1. V2Ti2S5Se3 in Pm: rev-vdW-DF2 volume 18.8 Å³ per atom
2. ordered HfTa3Si0.5Ge1.5 in C2, no. 5: r2SCAN meta-GGA reflectivity at 589 nm 49.79 %, refractive index at 589 nm 3.688, refractive index at 193 nm 2.569, extinction coefficient at 193 nm 2.085
3. W2Si in P-31m, no. 162: LAK electronic density of states near the Fermi level (within about 0.2 eV) 0.387 states/eV per atom
4. NbW3Se6Te2 in P-6m2, no. 187: HSE06+D3(BJ) (remark: doubtful: it includes the strain energy of another functional's geometry) ΔHf -0.54 eV per atom
5. BaYMn4P4 in P4/mmm: DFT-LDA (remark: doubtful) VRH shear modulus G 67.12 GPa, isotropic Young's modulus in the Voigt–Reuss–Hill (VRH) scheme 170.0 GPa, C11 250.8 GPa, C12 74.91 GPa, C13 85.56 GPa, C33 138.0 GPa
6. PbMgPF in P4/nmm, no. 129: SCAN+rVV10 electron effective mass m* 0.60 m0
7. Ca2RhZnO6 in C2/m: HSE06 hybrid DFT magnetization M 0.30 μB/atom
8. CBrN in I4mm, no. 107, at p = 4 GPa: DD-RSH-CAM theoretical minimum direct band gap 7.263 eV
9. ordered Cd0.8Hg0.2S0.8Te0.2 in Cm, no. 8, -0.8% (001) biaxial strain: HSE06 hybrid DFT unit cell dimension a 14.01 angstrom, unit-cell edge length b 4.236 angstrom, unit-cell edge length c 10.46 angstrom, ρ_calc 5.538 g/cc, average nearest-neighbor distance 2.576 angstrom, shortest center-to-vertex distance in the S coordination polyhedron 2.543 angstrom
10. CO2 in Pnma, no. 62, at p = 2 GPa: rVV10 theoretical minimum direct band gap 6.515 eV
11. Gd2CN2O2 in P-3m1, no. 164, in the unit cell of Nd2CN2O2: HSE06+BSE (remark: doubtful) exciton binding energy (lowest direct state) 0.810 eV, EX (lowest bright state) 4.397 eV, refractive index at λ = 589 nm from the Bethe–Salpeter equation 2.029
12. Ba2P2O5 in P4/mmm, no. 123, in the unit cell of Ba2V2O5: HSE06 hybrid DFT theoretical band-gap energy 0.00 eV
13. Nb3MoRu2 in P4/mmm, no. 123, uniaxial strain ε = +1.5% along [001]: DFT-LDA strain energy 2.937 meV atom⁻¹, longitudinal stress in uniaxial tension (+) or compression (−) 3.946 GPa
14. Au3Ni5 in I-4m2, no. 119, ferromagnetically ordered: HSE06 hybrid DFT electronic density of states near the Fermi level (within about 0.4 eV) 0.288 states/eV per atom, spin polarization ratio near the Fermi energy -20.16 %, largest local magnetic moment (spin contribution) 0.962 μB
15. VSn3Se5Te3 in P3m1, no. 156: HSE06 hybrid DFT (remark: doubtful: it includes the strain energy of another functional's geometry) ΔHf -0.33 eV per atom
16. MnCo2Al in Fm-3m, no. 225: RPA@PBEsol (remark: doubtful: it includes the strain energy of another functional's geometry) ΔHf -0.30 eV per atom; vs expt.: MnCo2Al (alloy, Pm-3m): formation enthalpy = -110.4 kJ/mol (298 K, high-temperature direct synthesis calorimetry)